{"formula": "C16H8Br2N2O2", "sg": "P21/c", "xc": "rVV10", "theoretical VBM–CBM gap [eV]": 0.82, "measured": "C16H8Br2N2O2 (P21/c): optical gap = 1.71 eV (film, 20 nm, UV-vis absorption)"}
{"formula": "Cr3Hf2Ta3C8", "sg": "P2/m", "case": "+1.5% uniaxial strain along [001]", "xc": "HSE", "theoretical VBM–CBM gap [eV]": 0.00}
{"formula": "Pd7AuAl8", "sg": "Cm", "xc": "HSE", "theoretical VBM–CBM gap [eV]": 0.00}
{"formula": "Ba2ReNiO6", "sg": "Fm-3m", "xc": "HSE", "theoretical VBM–CBM gap [eV]": 0.00}
{"formula": "Zr2BAs", "sg": "Cmcm", "xc": "HSE", "theoretical VBM–CBM gap [eV]": 0.00}
{"formula": "LaNi2C4", "sg": "I41/amd", "xc": "rMS-RPBEl", "theoretical VBM–CBM gap [eV]": 0.00}
{"formula": "VMn3Se6", "sg": "R-3", "xc": "PBEsol+DMFT", "theoretical VBM–CBM gap [eV]": 0.00}
{"formula": "B-Ta2O5", "case": "(001) plane strained biaxially by +1.5%", "xc": "AM05", "theoretical VBM–CBM gap [eV]": 3.03, "measured": "unstrained Ta2O5 (phase not stated): band gap = 4.0 eV (approximate)"}
{"formula": "TiNb3SSe7", "sg": "P3m1", "xc": "rev-vdW-DF2", "theoretical VBM–CBM gap [eV]": 0.00}
{"formula": "Nb3VAs4Te4", "sg": "C2", "xc": "PBEsol+DMFT", "theoretical VBM–CBM gap [eV]": 0.00}
{"formula": "Mn4SiC2As", "sg": "P-6m2", "xc": "HSE", "remark": "not the ground state", "theoretical VBM–CBM gap [eV]": 0.00}
{"formula": "WMo3S7Te", "sg": "P3m1", "xc": "HSE06+D3(BJ)", "theoretical VBM–CBM gap [eV]": 0.80}
{"formula": "Rh5NiCu4", "sg": "P3m1", "xc": "HSE", "theoretical VBM–CBM gap [eV]": 0.00}
{"formula": "IrPtNi3Al5", "sg": "P4mm", "case": "(001) plane strained biaxially by +2.4%", "xc": "GGA-PBEsol", "theoretical VBM–CBM gap [eV]": 0.00}
{"formula": "Mg4CuPdGe2", "sg": "P-6m2", "case": "+1% uniaxial deformation along [1-100]", "xc": "GGA-PBEsol", "theoretical VBM–CBM gap [eV]": 0.00}
{"formula": "SrNiO3", "sg": "P63mc", "xc": "GGA-PBEsol", "theoretical VBM–CBM gap [eV]": 1.09}
{"formula": "La5Nb2O12", "sg": "C2/m", "case": "+1.5% uniaxial deformation along [100]", "xc": "optPBE-vdW", "theoretical VBM–CBM gap [eV]": 0.00}
{"formula": "CrP2", "sg": "P63/mmc", "xc": "MS2", "theoretical VBM–CBM gap [eV]": 0.37}
{"formula": "ZrTi2Pt2NiGe3", "sg": "Cm", "xc": "HSE", "theoretical VBM–CBM gap [eV]": 1.02}
{"formula": "Co3Pt4Cu5", "sg": "P3m1", "xc": "r2SCAN+rVV10", "theoretical VBM–CBM gap [eV]": 0.00}
{"formula": "InAl3AsSb3", "sg": "P3m1", "case": "on the lattice of GaAl3AsSb3", "xc": "SCAN+rVV10", "theoretical VBM–CBM gap [eV]": 0.70}
{"formula": "Pd3Mg", "sg": "I4/mmm", "xc": "WC", "theoretical VBM–CBM gap [eV]": 0.00}
{"formula": "LuGaO3", "sg": "P63/mmc", "xc": "r²SCAN", "theoretical VBM–CBM gap [eV]": 2.96}
{"formula": "TiMo2Al2", "sg": "P4/mbm", "xc": "optB88-vdW", "theoretical VBM–CBM gap [eV]": 0.00}
{"formula": "Zn4O3Se", "sg": "I-42m", "case": "at the lattice parameters of Zn4O3S", "xc": "GGA-PBEsol", "theoretical VBM–CBM gap [eV]": 0.47}
{"formula": "PbSn2Te3", "sg": "P-3m1", "xc": "evGW@r2SCAN", "theoretical VBM–CBM gap [eV]": 0.47}
{"formula": "Zr2Pt2GaBi", "sg": "I-42d", "case": "(110) plane strained biaxially by -1%", "xc": "r²SCAN", "theoretical VBM–CBM gap [eV]": 1.02}
{"formula": "α-AgSbS2", "sg": "C2/c", "xc": "HSE06@PBE", "theoretical VBM–CBM gap [eV]": 2.16, "measured": "band gap = 1.7 eV (miargyrite)"}
{"formula": "PbCu2TiS4", "sg": "I222", "case": "at 3 GPa", "xc": "HSE", "theoretical VBM–CBM gap [eV]": 0.89}
{"formula": "alpha-UO3", "sg": "P-3m1", "xc": "HSE", "theoretical VBM–CBM gap [eV]": 3.09, "measured": "UO3 (P-3m1): band gap = 2.26 eV (film, UV-vis spectroscopy)"}
{"formula": "FeTi2S4", "sg": "Fd-3m", "case": "at 6 GPa", "xc": "r²SCAN", "theoretical VBM–CBM gap [eV]": 0.00}
{"formula": "Sr2LaNbO6", "sg": "C2/m", "xc": "r2SCAN0", "theoretical VBM–CBM gap [eV]": 5.80}